Simulation summary

crystal  space group  functional  calculated bandgap energy [eV]  measured
Sr2Mg(BO3)2  C2/m  evGW0  8.3  optical gap 7.21 eV (single crystal, UV cut-off edge in transmission)
Sr₁₆Cu₈O₂₃  P1̄  r2SCAN+U  1.4  -
Sc₂Ni₃Be  R3̄m  r²SCAN  0.0  -
NiPdSi₂  Pmc2₁  r²SCAN  0.0  -
BaMg₂P₂  P3̄m1  HSE  1.8  -
BaCd₂O₃  Imm2  HSE  1.7  -
SrMg2Al2N4  Cm  r2SCANh  3.8  -
CuGaTeS  Cc  HSE  1.6  -
La₂CdO₂  I4/mmm  r²SCAN  0.0  -
Ag₂ZnSnTeS₃  P1  HSE  1.4  -
strontium tetraborate  Pmn2₁  HSE  9.2  optical gap 10.33 eV (orthorhombic Pmn21, optical absorption edge)
ScNi₂Al  Fm3̄m  r2SCAN+rVV10  0.0  -